Cr1 La1 O8 P2 in P-3, no. 147, neutral H interstitial, 36-atom supercell, referenced to the pure elements | r2SCAN+rVV10 (remark: doubtful: it includes the strain energy of another functional's geometry) | formation enthalpy 1.81 eV
C2 N3 Ti8 in C2/m, no. 12 | r2SCAN meta-GGA | electronic density of states near the Fermi level (within about 0.4 eV) 0.504 states/eV per atom
Ba4Ti3O10 in Fmm2, S substituting for O (site 2 of 4), 1 in 20 | SG4 | calculated widest band gap in the vicinity of the Fermi level 1.947 eV | calculated E_gap (HOMO-LUMO) 1.947 eV
NaCr5Se8 in C2/m, neutral Se interstitial, 28-atom cell | r2SCAN+rVV10 | calculated E_gap (HOMO-LUMO) 0.139 eV
Ir1 Mg1 Zn2 in I-4m2, no. 119, Cd substitutional on Mg, 1/9 substitution | vdW-DF2 | electronic density of states near the Fermi level (within about 0.4 eV) 0.415 states/eV per atom
CaSnN2 in I-42d, neutral Sn interstitial, 32-atom cell | HSE03 | calculated widest band gap in the vicinity of the Fermi level 1.061 eV | calculated E_gap (HOMO-LUMO) 1.061 eV [experiment: undoped CaSnN2 (R-3m): band gap 2.3 eV (UV-vis diffuse reflectance)]
Ag2 Ba1 in Cmmm, no. 65 | DFT (PBEsol) (remark: doubtful) | electronic density of states near the Fermi level (within about 0.4 eV) 0.403 states/eV per atom
Ge5 Nb1 Si3 Ti3 in P2, no. 3, neutral missing Ge atom (next to 8 Ge, 2 Nb, 1 Si and 3 Ti), 36-atom supercell, referenced to the pure elements | rSCAN (remark: doubtful: it includes the strain energy of another functional's geometry) | formation enthalpy 1.59 eV
Ca4 Ge3 Mg4 Si1 in I4mm, no. 107 | DFT (PBEsol) | ΔH_mix relative to CaMgGe (P4/nmm) and CaMgSi (P4/nmm) 0.027 meV per atom
Ca1 P4 Y2 Zr1 in P2/m, no. 10, neutral Zr-on-Ca antisite, 32-atom supercell, referenced to the pure elements | PET-OMAD-S (machine-learned potential) | formation enthalpy -1.06 eV
Hf1 S2 Se2 Ti1 in P2/m, no. 10 | r2SCAN+D3(BJ) | Hill-averaged shear modulus GH 26.42 GPa | Young's modulus E in the Hill approximation 64.16 GPa | isotropic Poisson ratio (VRH) 0.214
La2 Ru5 Si4 in Fmmm, no. 69, neutral H interstitial, 33-atom supercell, referenced to the pure elements | optB88-vdW (remark: doubtful: it includes the strain energy of another functional's geometry) | formation enthalpy -0.38 eV
Mg5Y in R32, (10-10) surface, 8.0 Å film | r2SCAN meta-GGA | electronic density of states near the Fermi level (within about 0.2 eV) 0.694 states/eV per atom
MgMnF4 in C2/c, (001) surface, 5.5 Å film | PET-OMat-S (machine-learned potential) | specific surface energy 0.63 J/m²
Pd1 Sn3 Sr1 in I4mm, no. 107, neutral missing Pd atom, supercell of 25 atoms | r2SCAN meta-GGA | average outward displacement of the defect's nearest neighbors -0.154 Å | displacement d_max of the most displaced host atom 0.219 Å
Al1 Ga3 N3 P1 in Pm, no. 6, As substitutional on N (site 1 of 3), 1/12 substitution | r2SCAN meta-GGA | unit cell dimension a 5.540 Å | unit-cell edge length b 3.374 Å | lattice parameter c 5.866 Å | average of the 4 shortest interatomic distances from the doping site 2.320 Å | change in cell volume per atom 4.834 %